Simulation summary

- tetrabromogermane (GeBr$_4$) (I$\bar{4}$2m, No. 121): HSE06+D3 computed energy band gap 4.43 eV
- Al$_2$B$_3$N$_4$P (Imm2, No. 44): r2SCAN meta-GGA computed energy band gap 1.39 eV
- RuCu3 (Pmmm), on the lattice of RuIr3: HSE06 hybrid DFT computed energy band gap 0.00 eV
- Sr$_5$In (R32, No. 155): HSE12 computed energy band gap 0.00 eV
- SnPbC$_3$Si$_3$ (Pm, No. 6): DFT-LDA computed energy band gap 0.00 eV
- SrCaNCl (R3m): RS-DDH computed energy band gap 3.64 eV
- InGaSTe (P-3m1), -0.5% biaxial strain in the (0001) plane: r²SCAN+D3(BJ) computed energy band gap 0.17 eV
- Na$_2$CaO$_2$ (P$\bar{3}$m1, No. 164): DD-RSH-CAM computed energy band gap 5.94 eV
- Bi4As2Se3 (P-3m1), -3% uniaxial strain along [1-100], other dimensions held: rVV10 (remark: doubtful: the gap is so narrow that the bands may be crossed or inverted) computed energy band gap 0.03 eV
- YTi$_2$Ir$_2$ (Fmmm, No. 69): PBEsol+DMFT computed energy band gap 0.00 eV
- AlB$_4$N$_3$P$_2$ (Imm2, No. 44): r2SCAN meta-GGA computed energy band gap 1.31 eV
- Sn$_2$Ge$_2$STe$_3$ (R3m, No. 160), +3% biaxial strain in the (0001) plane, other dimensions held: DFT (PBEsol) computed energy band gap 0.39 eV
- Y2Pt3PdGa2 (P3m1): PBEsol+DMFT computed energy band gap 0.00 eV
- germanium disulphide (GeS$_2$) (Fdd2, No. 43), +1.6% uniaxial strain along [010]: DFT (PBEsol) computed energy band gap 2.36 eV; vs experimental value: unstrained GeS2 (phase not stated): band gap 3.4 eV
- NiCo2Pd (P4mm): r2SCAN meta-GGA computed energy band gap 0.00 eV
- NbRhCu4 (F-43m): r²SCAN+SOC computed energy band gap 0.00 eV
- Rb$_3$ClBr$_2$ (Immm, No. 71): HSE06 hybrid DFT computed energy band gap 5.57 eV
- CaMgS$_2$ (P4/mmm, No. 123): HSE06 hybrid DFT computed energy band gap 3.15 eV
- Ti$_3$Pt$_3$Ge$_2$Sn (I$\bar{4}$m2, No. 119): HSEsol computed energy band gap 1.45 eV
- HgGaAlTe$_4$ (I$\bar{4}$, No. 82): HISS computed energy band gap 2.14 eV
- In4GaP2As3 (R3m): DFT-LDA computed energy band gap 0.00 eV
- In$_2$BiO$_2$ (Fmmm, No. 69): r²SCAN+rVV10 computed energy band gap 0.00 eV
- SrPtAl$_3$ (I4mm, No. 107): DFT (PBEsol) computed energy band gap 0.00 eV
- fluorite-type CoSi2 (Fm-3m), +2.25% shear strain between [110] and [001]: HSE06 hybrid DFT computed energy band gap 0.00 eV
- Pt$_3$Au (P$\bar{6}$m2, No. 187): HSEsol computed energy band gap 0.00 eV
- delafossite copper(I) gallium oxide, +1.6% uniaxial strain along [0001], other dimensions held: mBJ computed energy band gap 1.27 eV; vs experimental value: unstrained CuGaO2 (R-3m): band gap 2.55 eV (powder, optical absorption)
- Pb2CdI6 (P-31m): rev-vdW-DF2 computed energy band gap 2.25 eV
- CsKPdO$_2$ (C2/m, No. 12), on the lattice of KRbPdO2: HSE06 hybrid DFT computed energy band gap 3.06 eV
- Cd2GeSiAs4 (I-4), at 3 GPa: PBEsol+D3(BJ) computed energy band gap 0.36 eV
- Ta$_2$V$_2$CN (P$\bar{3}$m1, No. 164): HSE06 hybrid DFT computed energy band gap 0.00 eV
- HfMoSe2Te2 (No. 164), at the lattice parameters of HfZrSe2Te2: HISS computed energy band gap 0.42 eV
- CoNiCuSn$_2$ (P3m1, No. 156): PBEsol+DMFT computed energy band gap 0.00 eV